With AM05, we obtain for rutile MnF2 (P42/mnm) (remark: without LO-TO splitting) an ω_max(Γ) of 442 cm⁻¹. Experimentally, it has a highest zone-centre phonon of 476 cm⁻¹ (polarized Raman scattering at room temperature).